Benchmark for Cs2NaTlF6 (Fm-3m)

Lattice constant a. Measurements give 8.995 Å (quoted from Schneider and Hoppe's 1970 synthesis paper). Calculations give 8.992 Å with r2SCAN.